First-principles data

Within r²SCAN+rVV10, rhombohedral CsGeCl3 (R3m) is found to have an enthalpy of formation of -1.60 eV atom⁻¹. bytízite (Cu$_3$SbSe$_3$) was studied in r²SCANh, where its enthalpy of formation equals -0.24 eV atom⁻¹. When it is measured, the formation enthalpy is -164 kJ/mol (at 298 K, by electromotive force measurements). Rb4Ge(P2S6)2 (C2/c) was studied in B3LYP, where its enthalpy of formation equals -0.77 eV atom⁻¹. α-MnS (Fm-3m) was studied in vdW-DF2, where its enthalpy of formation equals -0.68 eV atom⁻¹. When it is measured, the formation enthalpy is -214 kJ/mol (298 K, thermochemical tables). Within vdW-DF-cx, CsCl-type HfRh is found to have an enthalpy of formation of -0.84 eV atom⁻¹. Measurements on it find a formation enthalpy of -192 kJ/mol, or -0.996 eV per atom (give or take 0.023). Within PBEsol, A15 Ti$_3$Au is found to have an enthalpy of formation of -0.40 eV atom⁻¹. Within PET-OMat (a learned potential that was trained on PBE), at its own relaxed structure and not DFT's, Rh$_2$VSn (I4/mmm) is found to have an enthalpy of formation of -0.40 eV atom⁻¹. BaCuB$_2$O$_5$ (C2) was studied in r²SCANh, where its enthalpy of formation equals -2.45 eV atom⁻¹.